DFT results

Sn3Ge7 (tin germanide) (space group R3m, no. 160)
functional: PET-OMAD-S (machine-learned potential)
bulk modulus: 53 GPa

palladium
functional: PBE
bulk modulus: 169 GPa
expt.: bulk modulus 187 GPa (fcc)

LiAuO (lithium gold oxide) (space group I4/mmm, no. 139)
functional: PBE
bulk modulus: 68 GPa

In2Ga3Sb5 (space group R3m)
functional: MACE-MPA-0 (machine-learned potential)
bulk modulus: 45 GPa

InC (indium carbide) (space group Fm-3m, no. 225), lattice fixed to that of InN
functional: PET-OMAD-S (machine-learned potential)
bulk modulus: 196 GPa

intermetallic MnCo2 (space group Fd-3m, no. 227)
functional: PBEsol
bulk modulus: 184 GPa

In5GaSb6 (indium gallium antimonide) (space group P-4m2, no. 115)
functional: PET-MAD-S 1.6+D3(BJ) (machine-learned potential)
bulk modulus: 45 GPa

Rb2SrPbBr6 (rubidium strontium lead bromide) (space group P21/c, no. 14)
functional: PET-OMat-S (machine-learned potential)
bulk modulus: 16 GPa

B2NP (space group P-6m2, no. 187)
functional: LDA
bulk modulus: 97 GPa

CoPtPd2Si4 (space group Pm)
functional: PET-OMat-S (machine-learned potential)
bulk modulus: 160 GPa

In2GaAs3 (indium gallium arsenide) (space group Imm2, no. 44)
functional: PET-OMat-S (machine-learned potential)
bulk modulus: 53 GPa

Cu2InScO4 (copper indium scandium oxide) (space group P-3m1, no. 164)
functional: MACE-MPA-0 (machine-learned potential)
bulk modulus: 123 GPa

rutile manganese(II) fluoride
functional: PBEsol+U
bulk modulus: 98 GPa
expt.: bulk modulus 88.3 GPa (rutile, single crystal, 293 K, from measured elastic constants, ultrasonic light diffraction)

delta-niobium nitride
functional: BLYP
bulk modulus: 276 GPa
expt.: bulk modulus 292 GPa (single crystal, from measured single-crystal elastic constants)

Ca2ZrPbO6 (calcium zirconium lead oxide) (space group P4/mmm, no. 123)
functional: SevenNet-l3i5 (machine-learned potential)
bulk modulus: 133 GPa

Zn2SnSiO6 (space group R3, no. 146)
functional: MACE-MPA-0 (machine-learned potential)
bulk modulus: 203 GPa

Ti4VC5 (space group R-3m)
functional: PET-OMAD-S (machine-learned potential)
bulk modulus: 264 GPa

intermetallic CoNi2Fe2 (space group R3m, no. 160)
functional: PET-OMat-S (machine-learned potential)
bulk modulus: 164 GPa

Sn3Si7 (space group R3m)
functional: PET-OMat-S (machine-learned potential)
bulk modulus: 63 GPa

intermetallic KCo2Hg9 (space group P6/mmm, no. 191)
functional: PET-OMat-S (machine-learned potential)
bulk modulus: 32 GPa

HgMgSeTe (space group R3m)
functional: PET-MAD-S 1.6 (machine-learned potential)
bulk modulus: 42 GPa

InAlO3 (indium aluminum oxide) (space group R-3, no. 148)
functional: MACE-MPA-0 (machine-learned potential)
bulk modulus: 186 GPa

AlSc4N5 (aluminum scandium nitride) (space group I4/m, no. 87)
functional: PBEsol
bulk modulus: 218 GPa

TiSSe (space group P3m1, no. 156), lattice fixed to that of HfSSe
functional: PBE+D3(BJ)
bulk modulus: 14 GPa